Computed values

GaAl2 (#166) | r2SCAN | ρph(300 K) along the most conductive axis 5.23 μΩ cm | electrical resistivity anisotropy ratio (max/min) 1.09 | electrical resistivity due to phonon scattering at 77 K, calculated with Ziman's formula and the r2SCAN functional 0.82 μΩ cm | r2SCAN phonon-limited TCR at room temperature 0.371 % per K | Drude relaxation time at room temperature (r2SCAN) 7.8 fs | plasma energy ħω_p (r2SCAN) 10.65 eV
YRh2Ge2 (#139) | PBEsol | ρph(300 K) along the most conductive axis 16.23 μΩ cm | electrical resistivity anisotropy ratio (max/min) 2.42 | square-wire resistivity ρ (w = 8 nm, T = 300 K) 25.9 μΩ cm
Fe3PtN (#221) | PBEsol | ρph(300 K) along the most conductive axis 23.37 μΩ cm | average phonon-limited current spin polarization 54 % | magnitude of the mean phonon-limited current spin polarization 54 % | maximum current spin polarization in any direction (electron–phonon scattering only) 54 %
BaPt (#194) | PBEsol | ρph(300 K) along the most conductive axis 29.34 μΩ cm | electrical resistivity anisotropy ratio (max/min) 1.05 | ρph(77 K) from Ziman's resistivity formula 6.75 μΩ cm | phonon-limited temperature coefficient of resistivity α (300 K) 0.34 % per K | Drude scattering time τ at room temperature 31.4 fs | PBEsol plasma energy 2.29 eV
HfAu (#129) | r2SCAN | ρph(300 K) along the most conductive axis 13.41 μΩ cm | electrical resistivity anisotropy ratio (max/min) 1.91 | electrical resistivity due to phonon scattering at 77 K, calculated with Ziman's formula and the r2SCAN functional 3.09 μΩ cm | r2SCAN phonon-limited TCR at room temperature 0.35 % per K | Drude relaxation time at room temperature (r2SCAN) 15.2 fs | plasma energy ħω_p (r2SCAN) 4.49 eV
PtZnAl (#216) | PBEsol | ρph(300 K) along the most conductive axis 7.56 μΩ cm | electrical resistivity anisotropy ratio (max/min) 1.00 | square-wire resistivity ρ (w = 8 nm, T = 300 K) 19.4 μΩ cm
CaPtSi (I41md) | PBEsol | ρph(300 K) along the most conductive axis 62.25 μΩ cm | electrical resistivity anisotropy ratio (max/min) 1.01 | ρph(77 K) from Ziman's resistivity formula 9.75 μΩ cm | phonon-limited temperature coefficient of resistivity α (300 K) 0.37 % per K | Drude scattering time τ at room temperature 8.3 fs | PBEsol plasma energy 3.07 eV
TiTaOs2 (#225) | PBEsol | ρph(300 K) along the most conductive axis 42.61 μΩ cm | electrical resistivity anisotropy ratio (max/min) 1.00 | ρph(77 K) from Ziman's resistivity formula 6.46 μΩ cm | phonon-limited temperature coefficient of resistivity α (300 K) 0.36 % per K | Drude scattering time τ at room temperature 4.9 fs | PBEsol plasma energy 4.83 eV
MoPt2-type VPt2 | PBEsol | ρph(300 K) along the most conductive axis 7.61 μΩ cm | electrical resistivity anisotropy ratio (max/min) 4.49 | square-wire resistivity ρ (w = 8 nm, T = 300 K) 11.5 μΩ cm
Sr2Ga2I (#194) | PBEsol | ρph(300 K) along the most conductive axis 69.42 μΩ cm | electrical resistivity anisotropy ratio (max/min) 5.30 | ρph(77 K) from Ziman's resistivity formula 19.77 μΩ cm | phonon-limited temperature coefficient of resistivity α (300 K) 0.34 % per K | Drude scattering time τ at room temperature 12.3 fs | PBEsol plasma energy 2.04 eV
LiMgGa2 (#123) | PBEsol | ρph(300 K) along the most conductive axis 6.98 μΩ cm | electrical resistivity anisotropy ratio (max/min) 1.16 | ρph(77 K) from Ziman's resistivity formula 1.28 μΩ cm | phonon-limited temperature coefficient of resistivity α (300 K) 0.36 % per K | Drude scattering time τ at room temperature 8.8 fs | PBEsol plasma energy 8.72 eV
LiPt2Cu2 (R-3m) | r2SCAN | ρph(300 K) along the most conductive axis 3.17 μΩ cm | electrical resistivity anisotropy ratio (max/min) 7.16 | electrical resistivity due to phonon scattering at 77 K, calculated with Ziman's formula and the r2SCAN functional 0.72 μΩ cm | r2SCAN phonon-limited TCR at room temperature 0.361 % per K | Drude relaxation time at room temperature (r2SCAN) 23.7 fs | plasma energy ħω_p (r2SCAN) 6.81 eV
SrPd3Be2 (#191) | PBEsol | ρph(300 K) along the most conductive axis 4.70 μΩ cm | electrical resistivity anisotropy ratio (max/min) 3.55 | ρph(77 K) from Ziman's resistivity formula 1.38 μΩ cm | phonon-limited temperature coefficient of resistivity α (300 K) 0.39 % per K | Drude scattering time τ at room temperature 19.8 fs | PBEsol plasma energy 5.23 eV
Sc2ON (I41/amd) | PBEsol | ρph(300 K) along the most conductive axis 9.86 μΩ cm | electrical resistivity anisotropy ratio (max/min) 1.30 | ρph(77 K) from Ziman's resistivity formula 0.32 μΩ cm | phonon-limited temperature coefficient of resistivity α (300 K) 0.50 % per K | Drude scattering time τ at room temperature 13.9 fs | PBEsol plasma energy 5.75 eV
AlB2-type magnesium diboride | PBEsol | ρph(300 K) along the most conductive axis 5.56 μΩ cm | electrical resistivity anisotropy ratio (max/min) 1.06 | ρph(77 K) from Ziman's resistivity formula 0.08 μΩ cm | phonon-limited temperature coefficient of resistivity α (300 K) 0.64 % per K | Drude scattering time τ at room temperature 16.7 fs | PBEsol plasma energy 7.12 eV; vs experiment: plasma energy 6.3 eV (roughly, along c, from the spectral weight below 1.7 eV, at room temperature, by ellipsometry and reflectivity, on a single crystal)
Rh2TaSn (#139) | PBEsol | ρph(300 K) along the most conductive axis 60.10 μΩ cm | electrical resistivity anisotropy ratio (max/min) 1.36 | ρph(77 K) from Ziman's resistivity formula 14.70 μΩ cm | phonon-limited temperature coefficient of resistivity α (300 K) 0.346 % per K | Drude scattering time τ at room temperature 4.2 fs | PBEsol plasma energy 4.00 eV
ScCo2B2 (I4/mmm) | PBEsol | ρph(300 K) along the most conductive axis 6.54 μΩ cm | electrical resistivity anisotropy ratio (max/min) 1.87 | square-wire resistivity ρ (w = 8 nm, T = 300 K) 14.2 μΩ cm
Ba3Al2Ge2 (#71) | PBEsol | ρph(300 K) along the most conductive axis 46.86 μΩ cm | electrical resistivity anisotropy ratio (max/min) 25.09 | ρph(77 K) from Ziman's resistivity formula 19.42 μΩ cm | phonon-limited temperature coefficient of resistivity α (300 K) 0.35 % per K | Drude scattering time τ at room temperature 10.6 fs | PBEsol plasma energy 2.12 eV
MoMn2B4 (#71) | PBEsol | ρph(300 K) along the most conductive axis 11.41 μΩ cm | average phonon-limited current spin polarization 33 % | magnitude of the mean phonon-limited current spin polarization 33 % | maximum current spin polarization in any direction (electron–phonon scattering only) 46 %
LiMgIrAl (#216) | PBEsol | ρph(300 K) along the most conductive axis 5.93 μΩ cm | electrical resistivity anisotropy ratio (max/min) 1.00 | ρph(77 K) from Ziman's resistivity formula 0.87 μΩ cm | phonon-limited temperature coefficient of resistivity α (300 K) 0.38 % per K | Drude scattering time τ at room temperature 17.9 fs | PBEsol plasma energy 6.78 eV
LiCaAuSn (#216) | PBEsol | ρph(300 K) along the most conductive axis 48.65 μΩ cm | electrical resistivity anisotropy ratio (max/min) 1.00 | ρph(77 K) from Ziman's resistivity formula 9.96 μΩ cm | phonon-limited temperature coefficient of resistivity α (300 K) 0.35 % per K | Drude scattering time τ at room temperature 31.4 fs | PBEsol plasma energy 1.79 eV
SrInSn (#186) | PBEsol | ρph(300 K) along the most conductive axis 44.09 μΩ cm | electrical resistivity anisotropy ratio (max/min) 4.16 | ρph(77 K) from Ziman's resistivity formula 21.63 μΩ cm | phonon-limited temperature coefficient of resistivity α (300 K) 0.34 % per K | Drude scattering time τ at room temperature 4.8 fs | PBEsol plasma energy 3.38 eV
La4Ac (R-3m) | PBEsol | ρph(300 K) along the most conductive axis 87.41 μΩ cm | electrical resistivity anisotropy ratio (max/min) 1.07 | ρph(77 K) from Ziman's resistivity formula 21.69 μΩ cm | phonon-limited temperature coefficient of resistivity α (300 K) 0.337 % per K | Drude scattering time τ at room temperature 2.0 fs | PBEsol plasma energy 5.17 eV
BaAu (#62) | PBEsol | ρph(300 K) along the most conductive axis 34.08 μΩ cm | electrical resistivity anisotropy ratio (max/min) 1.58 | ρph(77 K) from Ziman's resistivity formula 10.37 μΩ cm | phonon-limited temperature coefficient of resistivity α (300 K) 0.34 % per K | Drude scattering time τ at room temperature 13.0 fs | PBEsol plasma energy 2.89 eV
Pt2HgZn (#123) | PBEsol | ρph(300 K) along the most conductive axis 3.17 μΩ cm | electrical resistivity anisotropy ratio (max/min) 1.59 | ρph(77 K) from Ziman's resistivity formula 0.87 μΩ cm | phonon-limited temperature coefficient of resistivity α (300 K) 0.34 % per K | Drude scattering time τ at room temperature 24.6 fs | PBEsol plasma energy 6.88 eV
WMo3C4 (#187) | PBEsol | ρph(300 K) along the most conductive axis 7.93 μΩ cm | electrical resistivity anisotropy ratio (max/min) 1.35 | square-wire resistivity ρ (w = 8 nm, T = 300 K) 21.9 μΩ cm
YScAl2 (#225) | PBEsol | ρph(300 K) along the most conductive axis 27.95 μΩ cm | electrical resistivity anisotropy ratio (max/min) 1.00 | ρph(77 K) from Ziman's resistivity formula 4.77 μΩ cm | phonon-limited temperature coefficient of resistivity α (300 K) 0.36 % per K | Drude scattering time τ at room temperature 18.0 fs | PBEsol plasma energy 3.12 eV
Lu3NiGa5 (#189) | PBEsol | ρph(300 K) along the most conductive axis 23.70 μΩ cm | electrical resistivity anisotropy ratio (max/min) 1.11 | ρph(77 K) from Ziman's resistivity formula 4.16 μΩ cm | phonon-limited temperature coefficient of resistivity α (300 K) 0.36 % per K | Drude scattering time τ at room temperature 19.5 fs | PBEsol plasma energy 3.14 eV
Zr3CdC (#221) | PBEsol | ρph(300 K) along the most conductive axis 32.77 μΩ cm | electrical resistivity anisotropy ratio (max/min) 1.00 | ρph(77 K) from Ziman's resistivity formula 5.30 μΩ cm | phonon-limited temperature coefficient of resistivity α (300 K) 0.37 % per K | Drude scattering time τ at room temperature 11.0 fs | PBEsol plasma energy 3.69 eV
CaLa3Si4 (#38) | PBEsol | ρph(300 K) along the most conductive axis 73.67 μΩ cm | electrical resistivity anisotropy ratio (max/min) 1.19 | ρph(77 K) from Ziman's resistivity formula 11.58 μΩ cm | phonon-limited temperature coefficient of resistivity α (300 K) 0.37 % per K | Drude scattering time τ at room temperature 10.2 fs | PBEsol plasma energy 2.48 eV
C15 YRh2 | PBEsol | ρph(300 K) along the most conductive axis 24.60 μΩ cm | electrical resistivity anisotropy ratio (max/min) 1.00 | square-wire resistivity ρ (w = 8 nm, T = 300 K) 45.0 μΩ cm
NaSrAg2As2 (P-3m1) | r2SCAN | ρph(300 K) along the most conductive axis 16.53 μΩ cm | electrical resistivity anisotropy ratio (max/min) 26.60 | electrical resistivity due to phonon scattering at 77 K, calculated with Ziman's formula and the r2SCAN functional 4.64 μΩ cm | r2SCAN phonon-limited TCR at room temperature 0.351 % per K | Drude relaxation time at room temperature (r2SCAN) 16.0 fs | plasma energy ħω_p (r2SCAN) 3.55 eV